formula & symmetry & case & functional & remark & result & measured \\
\hline
S10 Sn4 Ta1 & P-3m1 & +0.8% uniaxial deformation along [1-100] & rVV10 & - & density of states within about 0.4 eV of the Fermi level 0.178 states/eV per atom; energy relative to the unstrained cell 0.531 meV/atom; uniaxial stress, positive in tension 0.886 GPa & - \\
Co7 Cu1 Nb4 & P2/m & +1.5% uniaxial deformation along [001] & RPBE & - & density of states within about 0.4 eV of the Fermi level 1.521 states/eV per atom & - \\
Lu4PdGe8 & Pmm2 & at 5 GPa & PBEsol & - & density of states within about 0.4 eV of the Fermi level 0.334 states/eV per atom & - \\
Hf4Co7Ge6 & Im-3m & -0.75% biaxial strain in the (110) plane & rev-vdW-DF2 & - & density of states within about 0.4 eV of the Fermi level 0.473 states/eV per atom & - \\
fcc cobalt metal & - & ferromagnetic & r2SCAN & - & density of states within about 0.4 eV of the Fermi level 0.735 states/eV per atom; spin polarisation near the Fermi level -68.00 %; largest spin moment on one atom 1.957 μB & Co (cubic close-packed (fcc), nanocrystalline, Fm-3m): ordered moment = 1.8 μB (film, 21.6 nm, for Co, 300 K, SQUID magnetometry) \\
Hf1 O8 Ta1 Zr2 & Amm2 & - & PBE & doubtful: a missing or small moment may come from starting with too little spin, or none & density of states within about 0.4 eV of the Fermi level 0.351 states/eV per atom & - \\
NiCo3Si8 & R-3m & at 4 GPa & LDA & - & density of states within about 0.4 eV of the Fermi level 0.265 states/eV per atom & - \\
CuZnO2 & F-43m & - & PBE & - & density of states within about 0.4 eV of the Fermi level 0.692 states/eV per atom; energy relative to the P-4m2 order -17.12 meV/atom & - \\
ordered W0.75Mo0.25Ge0.25Si1.75 & Cm & ε_biax = +3.6% in the (001) plane & r2SCAN+rVV10 & - & density of states within about 0.4 eV of the Fermi level 0.131 states/eV per atom & - \\
B3 C1 Os2 & Pmn2_1 & at 8 GPa & PBE & - & density of states within about 0.4 eV of the Fermi level 0.354 states/eV per atom & - \\
Nb1 O8 W3 & Cmmm & +1.5% uniaxial deformation along [001] & PBEsol & doubtful: the cells may differ in a second way, such as a distortion that only some of them made, so their differences needn't come from the stated change & density of states within about 0.4 eV of the Fermi level 0.383 states/eV per atom; energy relative to the unstrained cell 27.61 meV/atom; uniaxial stress, positive in tension 5.858 GPa & - \\
C3 Ge3 Si4 Zr2 & P3m1 & - & PBEsol & - & density of states within about 0.4 eV of the Fermi level 0.142 states/eV per atom & - \\
Co1 Ir1 Pt1 Ru1 Si8 & Pmm2 & - & r2SCAN & - & density of states within about 0.4 eV of the Fermi level 0.285 states/eV per atom & - \\
MnFe2Pd4Pt5 & Pmm2 & +1% uniaxial strain along [010] & PBEsol & - & density of states within about 0.4 eV of the Fermi level 0.937 states/eV per atom; spin polarisation near the Fermi level -22.20 %; largest spin moment on one atom 3.724 μB; energy relative to the unstrained cell 0.659 meV/atom; uniaxial stress, positive in tension 1.695 GPa & - \\
arsenolamprite (arsenic) & - & at 2 GPa & vdW-DF-C09 & - & density of states within about 0.4 eV of the Fermi level 0.134 states/eV per atom & - \\
Mo3 Se4 Te4 Ti1 & Pm & ε_biax = +2.4% in the (001) plane & rev-vdW-DF2 & - & density of states within about 0.4 eV of the Fermi level 0.530 states/eV per atom; energy relative to the unstrained cell 11.08 meV/atom; mean in-plane stress, positive in tension 3.116 GPa & - \\